Simulation summary

crystal  symmetry  case  method  remark  V/N [Å^3/atom]  measured
hexagonal Hf6CoSe2  P-62m  +2.4% uniaxial strain along [1-100]  GGA-PBEsol  -  18  -
tetragonal CdZnGe2As4  I-4  -  r²SCAN  -  24  -
ZnTe  P6422  -3.6% biaxial strain in the (11-20) plane  WC  -  25  unstrained ZnTe (F-43m): volume 28.22 Å³/atom (diffraction)
rhombohedral Sr2Cu2Al  R-3m  +2.4% biaxial strain in the (0001) plane  GGA-PBEsol  -  30  -
monoclinic ordered Ge0.25Si0.75O2  P2/m  -  GGA-PBEsol  -  8  -
tetragonal Sn3Ge3Se5Te  P4mm  -0.8% biaxial strain in the (001) plane  r²SCAN  -  26  -
C7H3F2N  P21/m  at 3 GPa  HSE06+D3(BJ)  -  10  C7H3F2N (P21/m) at ambient pressure: volume 11.80 Å³/atom (172 K, diffraction)
tetragonal BeZnSn2As4  I-42m  -  r²SCAN  -  24  -
tetragonal PbZnTe2  P4/mmm  -  r²SCAN  -  28  -
CaNiPH  P63mc  -  GGA-PBEsol  -  14  -
cubic In4SnTe4  Pa-3  -  r²SCAN  -  35  -
hexagonal KScS2  P6_3/mmc  -  r2SCAN+D3(BJ)+SOC  -  23  KScS2 (R-3m): volume 22.76 Å³/atom (292 K, diffraction)
InY2Pd3  P4/mmm  -  OFR2  -  20  -
monoclinic Ca2SOCl2  C2  -  LDA  -  21  -
alpha-zinc phosphide  P4_2/nmc  -  MACE-MPA-0 (machine-learned potential)  -  19  volume 18.59 Å³/atom (diffraction)
tetragonal Au5Al2  I4/mmm  at 2.5 GPa  LDA  doubtful: it relaxed to a cell whose proportions differ from the given one's by over 8%  16  -
rhombohedral SbGaSeTe2  R3m  at 4 GPa  LDA  -  24  -
tetragonal Ta4W5  I4/mmm  -  HSE  -  17  -
ThCr2Si2-type BaPd2As2  I4/mmm  at 1.5 GPa  HSE  -  21  -
orthorhombic copper aluminium diselenide  Fdd2  -  GGA-PBEsol  -  21  CuAlSe2 (I-42d): volume 21.54 Å³/atom (diffraction)
tetragonal Fe6InSb  P4/mmm  +3.6% biaxial strain in the (001) plane  r²SCAN  -  14  -
monoclinic lanthanum scandate  P2/c  -  SevenNet-0 (machine-learned potential)  -  14  LaScO3 (Pnma): volume 13.31 Å³/atom (diffraction)
tetragonal MgBePb2P4  I-4  -  GGA-PBEsol  -  23  -
rhombohedral AuAg6  R-3m  at 5 GPa  r²SCAN  -  17  -
Ba2LuBiO6  R-3  -  MACE-MPA-0 (machine-learned potential)  -  16  -
tetragonal Sc4CoCu3  P4/mmm  -2.4% biaxial strain in the (001) plane  LDA  -  15  -
tetragonal Ba2ScBiN6  P4/mmm  +0.8% uniaxial strain along [110]  r2SCAN+SOC  -  16  -
Pt5NiGe3  Amm2  -  GGA-PBEsol  -  15  -
tetragonal MnFe2Pt9  P4/mmm  -  HSE  not the ground state  15  -
monoclinic NiVO4  P2/c  at 4.5 GPa  PET-OMat-S (machine-learned potential)  -  10  -
tetragonal UPSe  P4/nmm  +1.6% uniaxial strain along [001]  r²SCAN  -  22  unstrained UPSe (P4/nmm): volume 21.30 Å³/atom (diffraction)
YOCl  R-3m  -  HSE06+D3  -  19  YOCl (P4/nmm): volume 16.75 Å³/atom (diffraction)